Computed values

| formula | symmetry | case | measured | functional | remark | V/N [Å3/atom] |
|---|---|---|---|---|---|---|
| Ca6SeTeS4 | No. 5 | - | - | PET-OMat-S (machine-learned potential) | - | 25.4 |
| Cu2MoTaTi2 | No. 99 | SL with (m, n) = (1, 1) | - | EAM (force field) | - | 15.6 |
| CuZr2AsP | No. 156 | SL with (m, n) = (4, 4) | - | GGA-PBEsol | - | 16.8 |
| BaPbTi2O6 | P4mm | 2 + 2 superlattice | - | MS2 | doubtful | 12.4 |
| GaInTiHf | No. 99 | - | - | HSE | - | 18.5 |
| IrHf | No. 123 | - | - | TPSS | - | 17.2 |
| NbHfCS | No. 187 | - | - | PET-OMAD-S (machine-learned potential) | - | 13.9 |
| MoCrP2 | No. 164 | SL with (m, n) = (3, 3) | - | r²SCAN | - | 13.3 |
| CuBa2O3 | No. 71 | - | - | MACE-MPA-0 (machine-learned potential) | - | 17.5 |
| Sc2NAs | No. 166 | - | - | PET-OMat-S (machine-learned potential) | - | 15.5 |
| Ta2LiNaO6 | No. 146 | SL with (m, n) = (1, 1) | - | HSE | - | 11.3 |
| rock-salt CdTe | Fm-3m | - | CdTe (F-43m): volume = 34.01 Å³/atom (diffraction) | MACE-MPA-0 (machine-learned potential) | - | 29.0 |
| CuIrZr4 | No. 123 | - | - | GGA-PBEsol | - | 18.9 |
| InZnAsSe | No. 160 | - | - | HSE | - | 26.0 |
| CdMgTeSe | No. 99 | SL with (m, n) = (2, 2) | - | PET-OMAD-S (machine-learned potential) | - | 24.1 |
| Sn2Pb3Sr3O2 | No. 166 | SL with (m, n) = (2, 2) | - | r²SCAN | - | 26.5 |